Simulation summary

* Pd6Au5In (Immm): PET-OMat-S (machine-learned potential) formation energy -0.23 eV/atom
* Pb2SnSTe2 (P-3m1), (11-20) slab, 8.8 Å film: SG4 (remark: doubtful: it includes the strain energy of another functional's geometry) surface energy 0.32 J/m2
* MgSc2InN (P4/mmm), C_{N}, 1 in 8: SevenNet-l3i5 (machine-learned potential) substitution energy 2.35 eV
* CaFeC (P4/nmm), (100) surface, 12.0 Å film: r2SCAN meta-GGA mean distance to the nearest neighbour 2.187 Å, distance between the film's outermost nuclei 10.36 Å, shortest distance between two atoms 1.818 Å
* Hf2Sn2S3Se5 (P3m1), Br_{Se} (site 3 of 5), 1 in 15: r2SCAN+D3(BJ) lattice constant a 3.732 Å, lattice constant c 24.52 Å, mean distance from the doped site to its 3 nearest neighbours 2.817 Å, change in volume per atom 0.033 %
* K3NaNb4O12 (Im-3m): GGA-PBEsol mean electron effective mass 0.38 m_e
* CuCrO4 (Cmcm): WC (remark: doubtful: it includes the strain energy of another functional's geometry) formation energy -1.31 eV/atom
* Ni6GeTe2 (I4mm): SevenNet-l3i5 (machine-learned potential) formation energy -0.23 eV/atom
* Ba3Fe2BiO9 (P-3m1), neutral Fe vacancy, 30-atom cell: HSEsol net spin moment of the cell 10 μB, largest spin moment on one atom 3.711 μB
* VW2GeSi5 (I4mm), (110) surface, 6.8 Å film: GGA-PBEsol density of states within about 0.2 eV of the Fermi level 0.760 states/eV per atom
* Sc2HfSiO7 (Cm), Se substituting for O (site 3 of 5), 14.3% Se: HSE06 hybrid DFT calculated widest gap near the Fermi level 4.507 eV, calculated gap between filled and empty levels 4.507 eV
* SrNiGe2 (Cmcm), (001) surface, 8.3 Å film: GGA-PBEsol surface energy 1.03 J/m2
* Ba4CaZn (P4/mmm): PET-OMat-S (machine-learned potential) (remark: without LO-TO splitting) highest zone-center phonon frequency 111 cm-1
* Sr2Ir3Rh (R-3m), neutral Ir vacancy, 24-atom cell: vdW-DF3-opt1 density of states within about 0.4 eV of the Fermi level 1.051 states/eV per atom
* Pd6ZnIn5 (C2/m), (010) slab, 20.5 Å film: DFT-LDA density of states within about 0.2 eV of the Fermi level 0.377 states/eV per atom
* 2H-WTe2, two-dimensional crystal, 2 layers: r2SCAN+rVV10 calculated band gap 1.12 eV; vs observed: WTe2 (1T', 6-layer polytype): band gap 0.06 eV (quantum spin Hall monolayer on bilayer graphene/6H-SiC, ARPES)
* RbIO3 (Pmn21), F_{O} (2-fold site), 1 in 24: GGA-PBEsol substitution energy -0.61 eV
* Mg2Zn3SSe4 (R3m), Cd substituting for Mg (site 2 of 2), 1 in 8: HSE06 hybrid DFT calculated widest gap near the Fermi level 2.631 eV, calculated gap between filled and empty levels 2.631 eV
* AgAt (F-43m), (110) slab, 11.7 Å film: HLE17 (remark: doubtful: the cells may differ in a second way, such as a distortion that only some of them made, so their differences needn't come from the stated change) electron affinity 5.52 eV
* V2W7 (P-3m1), (10-10) slab, 3.8 Å film: GGA-PBEsol surface energy 3.60 J/m2
* KAu3Sn3 (Pmmn), (100) surface, 4.7 Å film: HSE12s electron affinity 3.44 eV
* L21 YAg2In: MS-PBEl density of states within about 0.2 eV of the Fermi level 0.337 states/eV per atom, mean Fermi velocity 7.586 10⁵ m/s
* PoSe (P4/mmm): PET-MAD-S 1.6 (machine-learned potential) (remark: doubtful: the cell and its end members may not have kept one structure) energy of mixing from Po and Se in the Pm-3m structure -12.17 meV/atom
* CaY2Au3 (P4/mmm), (101) slab, 10.1 Å film: rVV10 work function 3.68 eV
* Zr (Fm-3m), Hf substituting for Zr, 1 in 27: rMS-RPBEl density of states within about 0.4 eV of the Fermi level 1.455 states/eV per atom
* sillimanite (Al2SiO5), Fe_{Si}, 1 in 4: HSE06 hybrid DFT calculated widest gap near the Fermi level 2.027 eV, calculated gap between filled and empty levels 2.027 eV, net spin moment of the cell 4 μB, largest spin moment on one atom 3.082 μB; vs observed: undoped Al2SiO5 (Pnma): band gap 9.1 eV (single crystal, XPS valence edge plus core-level electron energy loss onset)
* Ca3LaZn8 (P3), neutral v_{Zn} (site 1 of 4), 36-atom cell: r2SCAN meta-GGA density of states within about 0.4 eV of the Fermi level 0.485 states/eV per atom
* MgV4AlC2 (P-6m2), Ge substituting for Al, 1 in 4: PET-MAD-S 1.6 (machine-learned potential) substitution energy 0.07 eV
* Mg2CdHgTe4 (Amm2), neutral Li interstitial, 32-atom cell, from the pure elements: vdW-DF3-opt2 (remark: doubtful: it includes the strain energy of another functional's geometry) formation energy -0.35 eV
* Ru3RhPt (P3m1), Pd_{Rh} (next to 6 Rh and 6 Ru), 25% Pd: GGA-PBEsol density of states within about 0.4 eV of the Fermi level 1.071 states/eV per atom
* TaNb2W3 (P4/mmm), (110) slab, 4.5 Å film: r2SCAN+SOC density of states within about 0.2 eV of the Fermi level 1.182 states/eV per atom
* NiBiTe (P3m1), (11-20) slab, 12.0 Å film: r2SCAN meta-GGA density of states within about 0.2 eV of the Fermi level 0.381 states/eV per atom